Computed values

compound  space group  system  experiment  theory  remark  result
MgBiO₃  R3̄, no. 148  +1% biaxial strain in the (10-10) plane  -  DFT-HSE06  -  lattice constant c 15.11 Å; density 6.923 g/cm³; mean distance to the nearest neighbour 2.079 Å; shortest distance from Bi to its first shell of neighbours 2.110 Å; longest distance from Bi to its first shell of neighbours 2.357 Å; strain normal to the (10-10) plane -0.691 %
Na2PbBr4  Cmmm  -  -  DFT-PBEsol  -  bulk modulus 13 GPa
Li₂ReBr₂Cl₄  P1̄, no. 2  -  -  rVV10  not the ground state; doubtful  hole mass (harmonic mean over directions) 1.741 m_e
CuAu-type copper indium sulfide  -  -1.5% biaxial strain in the (110) plane  unstrained CuInS2 (I-42d): volume = 21.20 Å³/atom (diffraction)  BEEF-vdW  -  volume 22.1 Å³ per atom